Calculated properties

When trigonal HfSeTe (space group P3m1) (at 1.5 GPa) is calculated with r²SCAN+D3(BJ), the lowest zone-centre optic mode frequency (negative when imaginary) is 21.21 cm^-1. We ran HSE06 on monoclinic magnesium cadmium telluride MgCd5Te6 (space group Pm) and found that its ρ is 5.332 g/cm^3, its mean nearest-neighbour (NN) spacing is 2.827 Å, its lattice parameter a is 8.013 Å, its b-axis lattice constant is 4.630 Å, its c lattice constant is 11.66 Å and its conventional unit-cell parameter β is 103.2 deg. When hexagonal BaZnOSe (space group P63mc) is calculated with PBEsol, the heat of formation is -1.79 eV/atom. When cubic Nb3Ir intermetallic (space group Pm-3n) is calculated with LDA, the DOS near EF (about ±0.4 eV) is 0.769 states/eV per atom. We ran HSE06 on hexagonal PdSn intermetallic (space group P63/mmc) and found that its V/N is 20.0 Å³/atom. As measured, PdSn (Pnma) has a volume of 18.74 Å³/atom (diffraction). We ran HSE06 on tetragonal NiTa intermetallic (space group P4/nmm) and found that its lowest zone-centre optic mode frequency (negative when imaginary) is 145.0 cm^-1. When hexagonal ZrNi2Ag3 intermetallic (space group P6/mmm) is calculated with PET-OMat-S (machine-learned potential), the heat of formation is 0.17 eV/atom. We ran r²SCAN+SOC on orthorhombic lanthanum monogermanide (space group Pnma) (on the lattice of ZrGe) and found that its theoretical energy gap is 0.00 eV.